Computed values

KTaO3 (space group Pm-3m), +2% biaxial strain in the (110) plane, other dimensions held by r2SCAN meta-GGA → energy difference ΔE with respect to the unstrained lattice 14.55 meV per atom, half-trace of the in-plane stress tensor (compression negative) 9.129 GPa
Sc<sub>2</sub>InGaO<sub>6</sub> (space group No. 146), R3 site ordering, fraction of unlike pairs = 33% by DFT-LDA (remark: doubtful: it includes the strain energy of another functional's geometry) → ΔE relative to the R-3 ordered structure (67% unlike pairs) -6.399 meV per atom
C18H10F3NO6S4 (space group P-1), at 2 GPa by rVV10 → V/N 10.3 Å³ per atom; vs observed: C18H10F3NO6S4 (P-1) at ambient pressure: volume 11.74 Å³/atom (300 K, diffraction)
MnLi<sub>2</sub>SiTe<sub>4</sub> (space group No. 121) by PET-OMat-S (machine-learned potential) → lowest zone-centre optic mode frequency (negative when imaginary) 52.53 cm^-1